## Zn4Pd4La3 (space group Immm, No. 71)
r²SCAN results
unit cell dimension a: 4.203 Å
unit-cell parameter b: 7.427 Å
lattice parameter c: 14.43 Å
volumetric mass density: 8.143 g/cm3
nearest-neighbor distance averaged over all atoms: 2.735 Å
experiment: a = 14.407, b = 7.436, c = 4.195 Å (single crystal, single-crystal X-ray diffraction, on the paper's own axes)